Calculations on Mn1 O8 Pt3 (No. 166) with r2SCAN+rVV10 (remark: without LO-TO splitting) yield a top optical phonon of 621 cm-1. Calculations on Ge1 Li4 S4 (No. 62) with r²SCAN (remark: without LO-TO splitting) yield a top optical phonon of 481 cm-1. With r2SCAN+U, we obtain for In2 O7 V2 (No. 227) (remark: has imaginary modes; without LO-TO splitting) a top optical phonon of 780 cm-1. With r2SCAN+U, we obtain for Fe1 O7 Sb1 Y2 (No. 74) (remark: without LO-TO splitting) a top optical phonon of 788 cm-1. Calculations on Mg1 O3 Ti1 (No. 2) with r²SCAN (remark: without LO-TO splitting) yield a top optical phonon of 865 cm-1. When Mg1 O3 Ti1 (R-3) is measured, the highest zone-centre phonon is 714 cm⁻¹ (powder, 293 K, Raman spectroscopy). With r2SCAN+rVV10, we obtain for Ag1 C2 N3 (No. 62) (remark: has imaginary modes; without LO-TO splitting) a top optical phonon of 2347 cm-1. With r²SCAN, we obtain for rhombohedral BaBiO3 (remark: has imaginary modes; without LO-TO splitting) a top optical phonon of 520 cm-1. Experiment gives BaBiO3 (breathing-distorted perovskite, C2/m) a highest zone-centre phonon of 565 cm⁻¹ (Raman scattering). With r²SCAN, we obtain for Fe2P-type Pt2Ge (No. 189) (remark: has imaginary modes; without LO-TO splitting) a top optical phonon of 253 cm-1. Calculations on anti-K2NiF4-type Sr4P2O with r2SCAN+rVV10 (remark: has imaginary modes; without LO-TO splitting) yield a top optical phonon of 388 cm-1. With r²SCAN, we obtain for beta-Zn2V2O7 (No. 12) (remark: without LO-TO splitting) a top optical phonon of 924 cm-1. Calculations on C6H12K2MnN8O16 (No. 2) with r2SCAN+U+rVV10 (remark: without LO-TO splitting) yield a top optical phonon of 3742 cm-1. With r2SCAN+rVV10, we obtain for Hg1 P2 (No. 164) (remark: without LO-TO splitting) a top optical phonon of 540 cm-1. Calculations on SrPtF6 (P-31c) with r²SCAN (remark: has imaginary modes; without LO-TO splitting) yield a top optical phonon of 634 cm-1. Calculations on Cl1 Li6 O5 P1 (No. 216) with r²SCAN (remark: has imaginary modes; without LO-TO splitting) yield a top optical phonon of 1040 cm-1. Calculations on In1 Ni2 Sb1 Zr2 (No. 122) with r²SCAN (remark: without LO-TO splitting) yield a top optical phonon of 230 cm-1. Calculations on α-PbBiVO5 with r²SCAN (remark: without LO-TO splitting) yield a top optical phonon of 862 cm-1. Calculations on Ag1 Au1 Cl4 (No. 15) with r2SCAN+rVV10 (remark: without LO-TO splitting) yield a top optical phonon of 349 cm-1. With r²SCAN, we obtain for gamma-Nb4N3 (I4/mmm) (remark: without LO-TO splitting) a top optical phonon of 606 cm-1. Calculations on Ag1 Cu5 F12 (No. 2) with r²SCAN (remark: without LO-TO splitting) yield a top optical phonon of 530 cm-1. With r2SCAN+U, we obtain for Ba3 Fe2 O9 W1 (No. 164) (remark: without LO-TO splitting) a top optical phonon of 797 cm-1. Calculations on BaZn2 (C2/c) with r²SCAN (remark: without LO-TO splitting) yield a top optical phonon of 137 cm-1. Calculations on Ca3 Mo1 N4 (No. 31) with r²SCAN (remark: without LO-TO splitting) yield a top optical phonon of 852 cm-1. With r²SCAN, we obtain for F4 La2 Te1 (No. 166) (remark: without LO-TO splitting) a top optical phonon of 340 cm-1. With r²SCAN, we obtain for S2 Tb1 (No. 14) (remark: without LO-TO splitting) a top optical phonon of 398 cm-1. With r²SCAN, we obtain for KCd(CO3)F (P-6c2) (remark: without LO-TO splitting) a top optical phonon of 1442 cm-1. Measurements on KCd(CO3)F (P-6c2) find a highest zone-centre phonon of 1432 cm⁻¹ (the peak of a broad band, by infrared spectroscopy, on a powder in KBr). Calculations on F6 Pd1 Ti1 (No. 148) with r²SCAN (remark: without LO-TO splitting) yield a top optical phonon of 626 cm-1. With r²SCAN, we obtain for Bi2 O12 S3 (No. 15) (remark: has imaginary modes; without LO-TO splitting) a top optical phonon of 1221 cm-1. With r2SCAN+rVV10, we obtain for BaY2Se4 (Cmcm) (remark: without LO-TO splitting) a top optical phonon of 232 cm-1. With r2SCAN+rVV10, we obtain for As4 Cd2 Si1 Sn1 (No. 121) (remark: without LO-TO splitting) a top optical phonon of 396 cm-1. Calculations on H3 La1 S3 (No. 176) with r²SCAN (remark: without LO-TO splitting) yield a top optical phonon of 2685 cm-1. Calculations on Ge2 Ni2 Sr1 (No. 139) with r²SCAN (remark: without LO-TO splitting) yield a top optical phonon of 250 cm-1. Calculations on C2 Lu1 O6 Tl1 (No. 15) with r²SCAN (remark: without LO-TO splitting) yield a top optical phonon of 1504 cm-1.